First-principles data

At the r²SCAN+U level, Mn3FeRuW3O16 [C2] (remark: the magnetic order is undecided) shows a maximum magnetic moment on an individual atom of 4.11 μB and a μ_0M_s of 0.74 T.
At the r²SCAN+rVV10 level, Cu3Sn2O5 [P2_1/c] shows a cell volume per atom of 11.4 Å^3/atom.
In the lab, SnCl2 (Pnma) shows a volume of 26.49 Å³/atom (diffraction). According to DFT-r2SCAN, tin(II) chloride (SnCl2) [Fm-3m] has a cell volume per atom of 27.5 Å^3/atom.
At the HSE06, with r²SCAN's spin-orbit correction level, ZnGa2Al2As4S [R3m] (light: 638, lifetime: 1, gap: HSE06, bands: semilocal) shows a calculated band-gap energy (Eg) in the PV cell of 1.57 eV.
According to DFT-r2SCAN, CaFe2ScN3 [P2_1/m] has a formation energy per atom of -0.89 eV atom⁻¹.
According to PBEsol+DMFT at 600 K with a fixed double counting, Ni2Pd4Ag [I4/mmm] (double counting: fixed, bands: pbesol, kelvin: 600) has a spectral weight on magnetic ions normalised to the total at the poorer edge of the DMFT energy gap, assigned 0 if there is no gap or a broad band sets it of 0.00 %.
According to PBEsol+DMFT at 600 K with a fixed double counting, paramagnetic, LiTi2Te4 [R-3m] (double counting: fixed, bands: pbesol, kelvin: 600) has a DMFT bandgap Eg in the PM phase of 0.0 eV, a correlation-induced mass enhancement calculated with DMFT of 1.45, a coefficient of the T-linear electronic heat capacity per formula unit in DMFT of 27.3 mJ/(mol K²), a largest PM-state long-lived site magnetic moment along one axis calculated with DMFT of 0.50 μB and a maximum DMFT instantaneous local moment √⟨m_z²⟩ of 1.59 μB.
According to DFT-r2SCAN, a (101)-oriented surface of ZrNiSi [Pnma] (NM calculation) has a surface formation energy of 2.08 J/m2.
At the r²SCAN+U level, La2NiInO6 [P2_1/m] shows a ρ of 7.09 g/cm³ and an energy relative to the most stable decomposition products of 64 meV atom⁻¹.
At the r²SCAN+rVV10 level, a (11-20)-oriented surface of scandium dihydrogen phosphate (Sc(H2PO4)3) [R3c] shows a surface formation energy of 0.26 J/m2.
At the r²SCAN+rVV10 level, GaSn3As5 [P222] shows a calculated bandgap energy of 0.76 eV.
According to r²SCAN+U, CuFeSc2O6 [Cm] has a calculated direct band gap of 0.99 eV.
According to r²SCAN+rVV10, RuO(NO3)2 [P4bm] has a formation energy per atom of -0.53 eV atom⁻¹.
At the DFT-r2SCAN level, MgIrO3 [R-3] (remark: the magnetic order is undecided) shows a net spin moment of 0.20 μB per atom.
At the a fit to the RPA's screening (on r²SCAN's bands) level, gallium(III) oxide (Ga2O3) [Pbcn] shows an inverse range of the dielectric screening of 1.49 Å⁻¹.
In experiments on ZnTe (F-43m), the formation enthalpy is -119.3 kJ/mol (298 K). According to r²SCAN+rVV10, zinc telluride (ZnTe) [P4/nmm] has a formation energy per atom of -0.39 eV atom⁻¹.
At the r²SCAN+DMFT at 600 K, paramagnetic level, CuSiO3 [P21/c] shows a maximum DMFT instantaneous local moment √⟨m_z²⟩ of 0.96 μB and a largest PM-state long-lived site magnetic moment along one axis calculated with DMFT of 0.91 μB.
According to r²SCAN+rVV10, Ba3PbSe4 [Pm-3m] has a cell volume per atom of 34.3 Å^3/atom.
According to DFT-r2SCAN, Sr2ZnO2(SeO4) [Pc] has a ρ of 4.49 g/cm³, an energy relative to the most stable decomposition products of 100 meV atom⁻¹ and a cohesive energy of 4.41 eV atom⁻¹.
According to DFT-r2SCAN, In2WO3 [Cmcm] has a ρ of 7.11 g/cm³, a cohesive energy of 5.07 eV atom⁻¹ and an electronic density of states at the Fermi level N(EF) of 0.18 per eV per atom.
At the DFT-r2SCAN level, Mn9Cu3Ga4 [P4/mmm] shows a bulk elastic modulus of 100 GPa.
According to DFT-PBEsol, MnThN3 [Pm-3m] has a bulk elastic modulus of 257 GPa.
According to DFT-r2SCAN, Li4Ba4MgB30 [P4/m] has a formation energy per atom of -0.36 eV atom⁻¹.
According to r²SCAN+rVV10, a (010)-oriented surface of gallium(II) selenide (GaSe) [Iba2] has a surface formation energy of 0.37 J/m2.
According to DFT-r2SCAN, CaNiH3 [Pm-3m] has a bulk elastic modulus of 101 GPa.
According to DFT-r2SCAN, Na2LiMnAs2 [Ibam] has a ρ of 3.44 g/cm³, an energy relative to the most stable decomposition products of 24 meV atom⁻¹, a cohesive energy of 2.76 eV atom⁻¹ and an electronic density of states at the Fermi level N(EF) of 0.22 per eV per atom.
At the r²SCAN+rVV10 level, IrTaO5 [P2_1/c] shows a ρ of 9.64 g/cm³, an energy relative to the most stable decomposition products of 68 meV atom⁻¹, a cohesive energy of 6.24 eV atom⁻¹ and an electronic density of states at the Fermi level N(EF) of 0.25 per eV per atom.
According to PBEsol+DMFT at 600 K with a fixed double counting, paramagnetic, CrTa9Nb2S6 [Pma2] (double counting: fixed, bands: pbesol, kelvin: 600) has a DMFT bandgap Eg in the PM phase of 0.0 eV, a correlation-induced mass enhancement calculated with DMFT of 1.14, a coefficient of the T-linear electronic heat capacity per formula unit in DMFT of 33.8 mJ/(mol K²), a largest PM-state long-lived site magnetic moment along one axis calculated with DMFT of 0.66 μB and a maximum DMFT instantaneous local moment √⟨m_z²⟩ of 2.14 μB.
At the DFT-r2SCAN level, Ga4AlAs5 [I-4m2] shows a bulk elastic modulus of 73 GPa.
According to r²SCAN+U, MnGa3O6 [C2/m] has a formation energy per atom of -2.06 eV atom⁻¹.
According to r²SCAN+rVV10, ZrTa2O7 [C2/c] has a cell volume per atom of 12.2 Å^3/atom.
According to DFT-r2SCAN, PbInTiS4 [Pnma] has a formation energy per atom of -1.02 eV atom⁻¹.